First-principles data

Formula, Symmetry, Case, experimental value, Method, Remark, Result
B₂CTe, "R3m, rhombohedral", "2D slab, 2L", -, DFT-LDA, -, density of states within about 0.2 eV of the Fermi level 0.252 states/eV per atom
C54 TiGe₂(100) surface, -, thickness t = 5.0 Å, -, BLYP, -, density of states within about 0.2 eV of the Fermi level 0.764 states/eV per atom
TaNi3, Pmmn, "(001) surface, 13.5 Å film", -, LDA (VWN), -, density of states within about 0.2 eV of the Fermi level 0.598 states/eV per atom
IrCoNiSi₆(100) surface, "I4mm, tetragonal", thickness t = 7.7 Å, -, DFT (PBEsol), -, density of states within about 0.2 eV of the Fermi level 0.314 states/eV per atom
WGe₂, "I4/mmm, tetragonal", -, -, DFT (PBEsol), -, density of states within about 0.2 eV of the Fermi level 0.281 states/eV per atom; mean Fermi velocity 4.652 10⁵ m/s
Sc₂ZnAl(110) surface, "Fm3̄m, cubic", thickness t = 7.1 Å, -, BLYP, -, density of states within about 0.2 eV of the Fermi level 0.924 states/eV per atom
MnTe, Fm-3m, "(110) surface, 3.9 Å film", -, DFT (PBEsol), not the ground state, density of states within about 0.2 eV of the Fermi level 0.486 states/eV per atom; spin polarisation near the Fermi level -53.09 %; largest spin moment on one atom 4.075 μB
NbWS₃Se, "Cm, monoclinic", "2D slab, 2L", -, PBE+D3(BJ), -, density of states within about 0.2 eV of the Fermi level 0.496 states/eV per atom
MoSi₂C₃, "Imm2, orthorhombic", -, -, r2SCAN meta-GGA, -, density of states within about 0.2 eV of the Fermi level 0.385 states/eV per atom
Ru₂Al₃(001) surface, "I4/mmm, tetragonal", thickness t = 21.5 Å, -, DFT (PBEsol), doubtful, density of states within about 0.2 eV of the Fermi level 0.241 states/eV per atom
TaMo, Cmmm, "(100) surface, 6.5 Å film", -, DFT (PBE), -, density of states within about 0.2 eV of the Fermi level 1.774 states/eV per atom
Pb₃CSe, "P3m1, trigonal", -, -, r2SCAN meta-GGA, -, density of states within about 0.2 eV of the Fermi level 0.370 states/eV per atom
AgAl6, C2/m, "(100) surface, 4.3 Å film", -, DFT (PBEsol), -, density of states within about 0.2 eV of the Fermi level 0.522 states/eV per atom
hexagonal GeSb₂Te₄, "R3̄m, rhombohedral", -, -, r2SCAN meta-GGA, doubtful, density of states within about 0.2 eV of the Fermi level 0.297 states/eV per atom
tetrataenite (NiFe), -, -, "NiFe (alloy, Fm-3m): ordered moment 2.6 μB (for Fe, neutron diffuse scattering)", DFT-LDA, -, density of states within about 0.2 eV of the Fermi level 0.659 states/eV per atom; mean Fermi velocity 4.346 10⁵ m/s; spin polarisation near the Fermi level -43.23 %; largest spin moment on one atom 2.574 μB
HfVN2, Pmmn, "(001) surface, 15.3 Å film", -, r2SCAN meta-GGA, -, density of states within about 0.2 eV of the Fermi level 0.473 states/eV per atom
tetragonal rutile VO₂(001) surface, -, thickness t = 4.2 Å, -, DFT-LDA, -, density of states within about 0.2 eV of the Fermi level 0.395 states/eV per atom; spin polarisation near the Fermi level 92.02 %; largest spin moment on one atom 0.725 μB
Co₅Ni(001) surface, "P2/m, monoclinic", thickness t = 18.0 Å, -, DFT (PBEsol), -, density of states within about 0.2 eV of the Fermi level 1.123 states/eV per atom; spin polarisation near the Fermi level -72.30 %; largest spin moment on one atom 1.727 μB
VGeSi, "F222, orthorhombic", -, -, DFT (PBE), -, density of states within about 0.2 eV of the Fermi level 0.620 states/eV per atom
ZrSnS₂Se₂, "P2/m, monoclinic", -, -, DFT-LDA, doubtful, density of states within about 0.2 eV of the Fermi level 0.185 states/eV per atom
FeB4, Pnnm, "(010) surface, 5.3 Å film", -, DFT (PBE), doubtful, density of states within about 0.2 eV of the Fermi level 0.470 states/eV per atom
D019 YAl₃, "P6₃/mmc, hexagonal", -, -, DFT (PBEsol), -, density of states within about 0.2 eV of the Fermi level 0.342 states/eV per atom
AuCuSn₂, "P3̄m1, trigonal", -, -, DFT (PBE), -, density of states within about 0.2 eV of the Fermi level 0.340 states/eV per atom; mean Fermi velocity 11.04 10⁵ m/s
L10 NiPt, P4/mmm, "(110) surface, 5.7 Å film", -, DFT (PBEsol), -, density of states within about 0.2 eV of the Fermi level 1.752 states/eV per atom; spin polarisation near the Fermi level -39.90 %; largest spin moment on one atom 0.800 μB